Compound & Space group & Case & Functional & Remark & Result & experiment \\
\hline
hafnium titanium oxide (HfTi3O8) & Immm, no. 71 & - & LDA+U & - & volume 10.8 Å³/atom & - \\
MoAl5 & P-1 & neutral Mo vacancy, 36-atom cell & r2SCAN & - & density of states within about 0.4 eV of the Fermi level 0.281 states/eV per atom & - \\
SnGeSTe & R3m & Sb substituting for Te, 1 in 7 & PBEsol & - & calculated widest gap near the Fermi level 0.221 eV; calculated gap between filled and empty levels 0.000 eV & - \\
TiCoGe & P31m & - & PBE & - & lattice constant a 6.179 Å; lattice constant c 3.750 Å; density 7.208 g/cm³; mean distance to the nearest neighbour 2.469 Å; mean distance from Ge to its 9 nearest neighbours 2.526 Å & - \\
α-GeSe & Pnma & sheet, 3 layers & LDA & - & calculated smallest direct gap 0.868 eV & GeSe (Pnma): smallest direct gap 1.52 eV (nanostructure, 4 layers, diffuse reflectance) \\
SnGe3S2Se2 & Pm, no. 6 & neutral vacant Sn site (Va_Sn), 32-atom simulation cell & rVV10 & - & mean outward shift of the defect site's first shell of neighbours 0.151 Å; largest shift of a host atom 0.389 Å & - \\
Sn3GeF8 & C2, no. 5 & - & PBE & doubtful: it includes the strain energy of another functional's geometry & energy of mixing from SnF2 and GeF2 in the P41212 structure -0.777 meV/atom & - \\
CoSi2 & - & (110) film, about 9 Å thick, with W for the outermost Si & PBEsol & - & work function 5.10 eV & - \\
Mg2Cd2SeTe3 & Pmmm, no. 47 & neutral vacant Se site (Va_Se), 32-atom simulation cell & r²SCAN+D3(BJ)-ATM & - & density of states within about 0.4 eV of the Fermi level 0.103 states/eV per atom & - \\
Al2Ga2SbAs3 & Cmm2, no. 35 & - & LDA & - & longitudinal speed of sound in a polycrystal 5.090 km/s; transverse speed of sound in a polycrystal 2.930 km/s; elastic Debye temperature 337.4 K & - \\
Ge2SiN4 & Fd-3m & neutral Si-on-Ge antisite, 28-atom cell & r2SCAN & - & calculated widest gap near the Fermi level 2.171 eV; calculated gap between filled and empty levels 2.171 eV & - \\
Ba2SbVO6 & Pm, no. 6 & - & PET-OMat-S (machine-learned potential) & doubtful: it relaxed to a cell whose proportions differ from the given one's by over 8% & shear modulus (Hill average) 23.99 GPa; Young's modulus (Hill average) 63.96 GPa; Poisson's ratio (Hill average) 0.333; longitudinal speed of sound in a polycrystal 4.417 km/s; transverse speed of sound in a polycrystal 2.211 km/s; elastic Debye temperature 279.8 K & - \\